Simulation summary

1. CaPt₂AlSn (P4/nmm, no. 129), -1% uniaxial strain along [110]: CHGNet 0.3.0 (machine-learned potential) volume 21 Å³ per atom
2. Cu3Au-type Pt₃Sn, +1% uniaxial strain along [111]: vdW-DF-cx volume 16 Å³ per atom; vs measured: unstrained Pt3Sn (Pm-3m): volume 16.00 Å³/atom (diffraction)
3. BaScP2O8 (P-3m1): MACE-MPA-0 (machine-learned potential) elastic constant C44 30.28 GPa, Poisson's ratio (Hill average) 0.299, longitudinal speed of sound in a polycrystal 5.731 km/s, transverse speed of sound in a polycrystal 3.070 km/s, elastic Debye temperature 407.2 K
4. VSn₂S₄Se₂ (Cm, no. 8), spins alternating (010) planes: r²SCAN+D3(BJ) magnetic moment 0.0 μB per atom
5. Ba₂Au₃Pb₄As (P4̄m2, no. 115): r²SCAN density 10.11 g/cm³, mean distance to the nearest neighbour 3.007 Å, lattice constant a 5.137 Å, lattice constant c 11.01 Å, mean distance from the Pb site to its first shell of neighbours 2.892 Å
6. Sb7O5F11 (C2): GGA-PBEsol volume 15 Å³ per atom
7. NbRu₂Co (Pmm2, no. 25): optB88-vdW (remark: doubtful: it includes the strain energy of another functional's geometry) formation energy -0.2 eV per atom
8. HfRu₃C (Pm3̄m, no. 221), -0.8% biaxial strain in the (110) plane: OFR2 volume 13 Å³ per atom
9. Cu₂CdSiS₂Se₂ (C2, no. 5), +1.5% shear strain between [100] and [010]: PBEsol+D3(BJ) hole mass (harmonic mean over directions) 0.335 m_e
10. YFeCd₅ (P4/mmm, no. 123), -0.8% biaxial strain in the (110) plane: PBEsol+DMFT (remark: not the ground state) largest lasting moment of a d shell in the paramagnet 2.161 μB, largest instantaneous moment of a d shell 2.390 μB
11. MgZnPbCrO₆ (R3, no. 146): LDA (remark: doubtful) electron effective mass 2.02 electron masses
12. Hf₂CrNi (P4/mmm, no. 123), on the lattice of Hf2CrPt: OFR2 (remark: doubtful) magnetic moment 0.2 μB per atom